Computed values

formula; space group; lab value; functional; remark; result
LiPdCu; P4mm; -; r2SCAN; -; formation energy -0.22 eV/atom
CuAu-ordered AgInSe2; -; AgInSe2 (I-42d): volume 27.27 Å³/atom (diffraction); r2SCAN; -; volume 28.0 Å³/atom
Gd7Ni8SbO16; P-1; -; r2SCAN; -; formation energy -2.15 eV/atom
Ti8N5; P-4m2; -; r2SCAN; -; "adsorption energy of H by r2SCAN -0.87 eV; adsorption energy of OH by r2SCAN -2.182 eV; adsorption energy of H less that of OH by r2SCAN 1.32 eV"
BaAuGa; P213; -; r2SCAN+rVV10; -; "shear modulus 18 GPa; Young's modulus 48 GPa"
Er2Ti2O7 pyrochlore; -; -; derived from a search for surface states (r2SCAN); 4f levels left out; share of the crystal's semilocal gap that the face keeps 92 %
LaSbO; P21/m; -; r2SCAN; -; volume 23.8 Å³/atom
NaGa2PSe2; I-4m2; -; r2SCAN+rVV10; -; energy of the cheapest swap of two unlike atoms 2.51 eV
MgTeO4; P2/c; -; QSGW with the vertex; -; "band gap by QSGW with the vertex 5.43 eV; least direct gap by QSGW with the vertex 5.53 eV"
SrGa2As2; P2/m; density 5.175 g/cm³ (monoclinic, 200 K, X-ray density); r2SCAN+rVV10; -; "density 5.20 g/cm³; energy above competing phases -23 meV/atom; cohesive energy 3.62 eV/atom"
ferroelectric LiNbO3; R3c; -; G0W0 from r2SCAN (with r2SCAN's spin-orbit coupling added); -; "theoretical least direct gap by G0W0 with spin-orbit coupling 5.45 eV; theoretical excess of the least direct gap over the band gap by G0W0 with spin-orbit coupling 0.11 eV"
arsenopyrite-type FeAsSe; -; band gap 0.6 eV (arsenopyrite type, ceramic, thermal gap, from data at 600-900 K, resistivity versus temperature); G0W0 with spin-orbit coupling; -; theoretical band gap 0.74 eV